Task: estimate the r2SCAN+rVV10 result for the (0001) Bi4GeSe7 surface (space group P-3m1, No. 164).
Answer: specific surface energy 0.15 J m-2

Task: estimate the strained cells' levels (r2SCAN, without spin-orbit coupling) result for ZnAu2O4 (space group C2/m) (temperature: 900, bands: hse06, carriers: electrons, doping: 19).
Answer: electron deformation potential 3.6 eV

Task: estimate the r²SCAN result for Mg4CdS5 (space group I4/m).
Answer: G-modulus 52 GPa and E-modulus 128 GPa

Q: What does r2SCAN+rVV10 give for the (1-10) ordered ZnIn3.75Ga0.25ON4 surface (space group P1, No. 1)?
A: The specific surface energy is 1.50 J m-2.

Q: What does PBEsol give for the (221) L12 titanium trialuminide surface?
A: The workfunction is 4.26 eV.

Task: estimate the r2SCAN with independent particles and HSE06's gap result for Al2GaSb3 (space group Cc, No. 9).
Answer: variation of the optical absorption onset with polarisation 0.01 eV, independent-particle electronic dielectric constant 10.84, photovoltaic efficiency limit for an absorber thickness of 500 nm 20.8 % and abs. coeff. (589 nm) 2.93 per μm

Task: estimate the r2SCAN+rVV10 result for Ga2TlKTe3 (space group P2/m, No. 10).
Answer: κL along a at 300 K (BTE, r2SCAN) 0.47 W m-1 K-1, phonon thermal conductivity along b at 300 K from r²SCAN Boltzmann transport calculations 0.42 W m-1 K-1, r2SCAN BTE lattice thermal conductivity along c at 300 K 0.42 W m-1 K-1, MFP below which phonons contribute 50% of κ_lat at 300 K (r²SCAN, BTE) 14.9 nm, direction-averaged phonon thermal conductivity of the isotopically pure crystal at 300 K from the Boltzmann transport equation with r2SCAN 0.44 W m-1 K-1 and proportion of heat-carrying phonon scattering due to four-phonon interactions in an r2SCAN BTE calculation at 300 K 17.9 %

Task: estimate the r²SCAN result for marcasite-type ruthenium diarsenide (space group Pnnm, No. 58).
Answer: average volume per atom 16.9 Å³ per atom
When it is measured, the volume is 16.61 Å³/atom (diffraction).

Task: estimate the r²SCAN result for the (0001) OsMn2N surface (space group P-6m2, No. 187) (NM calculation).
Answer: workfunction 5.69 eV

Q: What does Boltzmann equation in PET-MAD, on a structure that the potential relaxed and DFT didn't give for CdCu2YCsTe4 (space group Pnma, No. 62) (temperature: 300)?
A: The phonon ⟨Γ/ω⟩ at 300 K (MLIP, BTE) is 15.20 %.

Task: estimate the r²SCAN result for orthorhombic copper germanate.
Answer: net magnetization 0.00 μB per atom

Q: What does PBEsol+DMFT at 600 K with U = 5 eV and no U on the anions, paramagnetic, at long wavelengths give for AuFeO2 (space group R-3m, No. 166) (u: 5.0, double counting: following, bands: pbesol, kelvin: 600, wavelength: 633)?
A: The static electronic refractive index (DFT+DMFT) is 2.96.

Task: estimate the r2SCAN+rVV10 result for BaMg2Bi2 (space group P-3m1).
Answer: E_f -0.79 eV atom⁻¹

Q: What does r2SCAN+U give for OsFeCa2O6 (space group Pca2_1, No. 29)?
A: The crystallographic density Dx is 6.15 g/cm^3 and the decomposition energy (negative if stable) is 9 meV/atom.

Q: What does r²SCAN give for Nb5Ti2B (space group Cmcm, No. 63)?
A: The E_f is -0.17 eV atom⁻¹.

Q: What does LDA give for Lu2Ge3O9 (space group P2_13, No. 198) (compare: mixture)?
A: The DFT-LDA atomic volume is 14.66 Å³ per atom and the E_f (LDA) is -2.621 eV atom⁻¹.

Q: What does r²SCAN give for Ga3Mg7 (space group P6_3mc, No. 186)?
A: The width of the energy window where the principal components of Re ε differ in sign is 0.00 eV, the CIELAB chroma is 0.0, the perceptual lightness L* is 91, the redness (a*) is 0.00, the color coordinate b* is 0.0 and the lowest principal plasma energy is 3.61 eV.

Task: estimate the r²SCAN result for TlBaP (space group Pnma, No. 62).
Answer: E_f -0.80 eV atom⁻¹

Q: What does Boltzmann equation in PET-MAD, on a structure that the potential relaxed and DFT didn't give for MgBeF4 (space group I41/a) (temperature: 300)?
A: The average lattice thermal conductivity at 300 K from the Boltzmann transport equation with a machine-learned potential is 3.44 W m-1 K-1, the largest principal value of the lattice thermal conductivity tensor at 300 K (machine learning interatomic potential, phonon BTE) is 4.13 W m-1 K-1, the lattice thermal conductivity along the least conductive direction at 300 K (BTE, machine-learned potential) is 2.06 W m-1 K-1, the anisotropy factor κ_lat(max)/κ_lat(min) at T = 300 K from the BTE with MLIP force constants is 2.01, the average lattice thermal conductivity without isotope scattering at 300 K from the Boltzmann transport equation with a machine-learned interatomic potential is 3.45 W m-1 K-1 and the phonon ⟨Γ/ω⟩ at 300 K (MLIP, BTE) is 3.70 %.

Q: What does r2SCAN+U give for VNbO4 (space group P-42_1m, No. 113)?
A: The net magnetization is 0.00 μB per atom.

Task: estimate the r²SCAN result for PrRu4P12 (space group Im-3).
Answer: average volume per atom 15.5 Å³ per atom

Task: estimate the PBEsol, Reuss's bound at 300 K result for beta-nickel monoaluminide.
Answer: bulk modulus in the Reuss approximation at 300 K calculated with the PBEsol functional 164.7 GPa
When NiAl (Pm-3m) is measured, the bulk modulus is 166 GPa.

Task: estimate the r2SCAN+rVV10, Reuss's bound at 300 K result for Al2GeTe (space group I-42d).
Answer: BR (300 K, r2SCAN) 55.8 GPa

Task: estimate the optB86b-vdW result for Sc2Te3 (space group C2/m).
Answer: average volume per atom 29.3 Å³ per atom
Measurements on Sc2Te3 (Fddd) find a volume of 29.41 Å³/atom (298 K, diffraction).